Computed values

PET-OMat-S (machine-learned potential) predicts that Hf3TiIr4 (Imm2) has a mean atomic volume of 17.0 Å³ per atom.
DFT-PBEsol gives CoNiAl5 (Cm) a lowest optical phonon frequency at Γ (imaginary shown as negative) of 102.0 cm⁻¹.
DFT-PBEsol gives K2NaSb (F-43m) a bulk elastic modulus of 16 GPa.
DFT-r2SCAN gives PbBi2ZrO6 (R3) an orientationally averaged effective hole mass (harmonic average) of 0.904 m0.
MACE-MPA-0 (machine-learned potential) gives InBNAs (R3m) (remark: without LO-TO splitting) a top zone-centre optical mode of 908 cm⁻¹.
DFT-r2SCAN gives TaPt8 (I4/mmm) (+1.6% uniaxial strain along [100]) a c-axis length of 3.895 angstrom, a mass density of 20.75 g/cm^3, a mean NN distance of 2.747 angstrom, a minimum first-shell distance around Pt of 2.722 angstrom, a maximum first-shell bond length around platinum of 2.917 angstrom and a ⟨ε⊥⟩ of -0.569 %.
DFT-HSE06 gives FrAu3S2 (C2/m) a calculated band-gap energy of 2.60 eV.
HISS+SOC gives ZnCuTeF (P4/nmm) an average DOS within approximately ±0.2 eV of the Fermi level of 0.188 states/eV per atom.
DFT-PBEsol gives Pd3Zn (I4/mmm) a lowest optical phonon frequency at Γ (imaginary shown as negative) of 134.2 cm⁻¹.
PET-OMAD-S (machine-learned potential) predicts that TaTi3Au2 (Amm2) has a lowest optical phonon frequency at Γ (imaginary shown as negative) of 62.81 cm⁻¹.
DFT-PBEsol gives HfPtSi (F-43m) a ΔEf of -1.05 eV atom⁻¹.
DFT-PBEsol gives Sr2Al2O5 (C2/m) a bulk elastic modulus of 115 GPa.
DFT-r2SCAN predicts that CaTi2N3 (Immm) has a calculated band-gap energy of 0.00 eV.
DFT-HSE06 gives Ga6P2As3Sb (P-4m2) (+1% biaxial strain in the (001) plane) a calculated band-gap energy of 1.20 eV.
rSCAN gives Rb2HgTe (Fm-3m) (remark: doubtful: it includes the strain energy of another functional's geometry) a ΔEf of -0.86 eV atom⁻¹.
DFT-r2SCAN gives TiSTe (P-3m1) (-4.5% biaxial strain in the (0001) plane, other dimensions held) an average DOS within approximately ±0.2 eV of the Fermi level of 0.466 states/eV per atom.
DFT (LDA) predicts that Sr3OS2 (P-3m1) has a CBM effective mass of 0.41 m0.
DFT-HSE06 gives Be2CuGaSe4 (I-42m) a calculated band-gap energy of 2.76 eV.
DFT-r2SCAN predicts that MgScPt (I4mm) (on the lattice of MgScNi) has an average DOS within approximately ±0.2 eV of the Fermi level of 0.546 states/eV per atom, a mean Fermi velocity ⟨vF⟩ of 5.362 10⁵ m/s, a Drude ħω_p (rms average over x, y and z) of 5.396 eV, an ab-plane unscreened plasma frequency of 5.211 eV, a Drude plasma frequency for light polarized along c of 5.750 eV and a (ρλ)_avg over directions of 10.95 10⁻¹⁶ Ω m².
PBEsol+D3(BJ) predicts that BeCuP (F-43m) has an orientationally averaged effective hole mass (harmonic average) of 0.264 m0, a shear modulus (VRH average) of 49.53 GPa, a Young's modulus (Voigt–Reuss–Hill average) of 132.8 GPa, a c11 of 194.0 GPa and a c12 of 110.8 GPa.
TASK gives YSeI (Pmmn) (-2% biaxial strain in the (001) plane) a calculated band-gap energy of 3.42 eV.
DFT (LDA) gives Y2NiAg (Amm2) (on the lattice of Y2PtAg) a calculated band-gap energy of 0.00 eV.
DFT-r2SCAN gives AlB2N3 (Cmc21) (at 4 GPa) a lowest optical phonon frequency at Γ (imaginary shown as negative) of 221.7 cm⁻¹, an average κL at 300 K of 125.8 W/mK and an isotopically pure lattice thermal conductivity κ_pure at 300 K, averaged over x, y and z of 132.3 W/mK.
DFT-r2SCAN gives zinc blende magnesium telluride (-1% uniaxial strain along [110]) an E_strained − E_unstrained of 0.416 meV per atom and a stress along the uniaxial loading direction (positive for tension) of -0.395 GPa.
DFT-HSE06 predicts that Fe3Al (triiron aluminide) (Fm-3m) (remark: doubtful: the run may have ended in a false, metastable or unconverged electronic or spin state; without LO-TO splitting) has a top zone-centre optical mode of 295 cm⁻¹.
DFT-r2SCAN predicts that CuAlBr4 (cuprous aluminum tetrabromide) (I-4) has a mean atomic volume of 29.6 Å³ per atom. When CuAlBr4 (P-42c) is measured, the volume is 29.04 Å³/atom (293 K, diffraction).
PBEsol on HSE06 bands+SOC gives Hf2N2S (P-3m1) (+2.25% uniaxial strain along [0001]) a one-third of the trace of the electron mobility tensor at 300 K of 142.1 cm² V⁻¹ s⁻¹, an electron mobility μe in the loading direction at T = 300 K of 93.42 cm² V⁻¹ s⁻¹, a mean transverse electron mobility (⊥ to the loading axis, 300 K) of 166.5 cm² V⁻¹ s⁻¹, a Tr(μh)/3 at T = 300 K of 144.1 cm² V⁻¹ s⁻¹, a 300 K mobility of holes in the loading direction of 187.0 cm² V⁻¹ s⁻¹ and an average μh normal to the stress axis at 300 K of 122.6 cm² V⁻¹ s⁻¹.
PET-OMat-S+D3(BJ) (machine-learned potential) predicts that Cu2O (dicopper oxide) (Pn-3m) (+1.5% shear strain between [110] and [001]) (remark: without LO-TO splitting) has a top zone-centre optical mode of 661 cm⁻¹. Measurements on unstrained Cu2O (cuprite, Pn-3m) find a highest zone-centre phonon of 605 cm⁻¹ (single crystal, infrared reflectance with Kramers-Kronig transformation).
PET-OMat-S+D3(BJ) (machine-learned potential) predicts that MgSc2Se4 (R-3m) has a mean atomic volume of 26.6 Å³ per atom.
DFT-r2SCAN predicts that Ga2Al2N3P (Cm) (remark: doubtful: the gap is so narrow that the bands may be crossed or inverted) has a calculated band-gap energy of 0.08 eV.
Hartree-Fock predicts that LaTaN2Se (P4mm) has a calculated band-gap energy of 7.30 eV.
DFT-HSE06 predicts that K2Ba2GaBO6 (Cm) has a mean atomic volume of 17.2 Å³ per atom.